Calculated properties

Q: What does MACE-MPA-0 (machine-learned potential) give for Cr3Mo3CN5 (P3m1)?
A: The average volume per atom is 9.6 A^3/atom.

Task: estimate the GFN1-xTB (tight binding) result for C6NbSi5 (P3m1).
Answer: average volume per atom 11.7 A^3/atom

Task: estimate the PBE+D3(BJ) result for HfZrSnSe6 (P3m1).
Answer: average volume per atom 24.8 A^3/atom

Task: estimate the optB86b-vdW result for AgCu3Ta2 (P3m1).
Answer: average volume per atom 15.1 A^3/atom

Q: What does MACE-MPA-0 (machine-learned potential) give for LiSi2Y2 (P4/mbm)?
A: The average volume per atom is 21.3 A^3/atom.

Q: What does GFN1-xTB (tight binding) give for ordered Ge0.75Si0.25 (P-3m1) (+1% equibiaxial strain in (11-20))?
A: The average volume per atom is 24.1 A^3/atom.

Q: What does r2SCAN meta-GGA give for WMoSe6 (P4/mmm)?
A: The average volume per atom is 29.7 A^3/atom.

Task: estimate the optB86b-vdW result for C2HfSi (P3m1).
Answer: average volume per atom 13.1 A^3/atom

In the lab, GeO2 (P42/mnm) shows a volume of 9.26 Å³/atom (diffraction).
Q: What does SevenNet-0 (machine-learned potential) give for rutile GeO2 (P42/mnm)?
A: The average volume per atom is 9.7 A^3/atom.

Q: What does rVV10 give for PbSeSnTe (Pm)?
A: The average volume per atom is 32.6 A^3/atom.

As measured, BiF6NaRb2 (Fm-3m) has a volume of 18.24 Å³/atom (diffraction).
Q: What does PBE+D4 give for BiF6NaRb2 (P4/mmm)?
A: The average volume per atom is 20.2 A^3/atom.

Q: What does SevenNet-0 (machine-learned potential) give for HfO4Sn (P-4m2)?
A: The average volume per atom is 11.7 A^3/atom.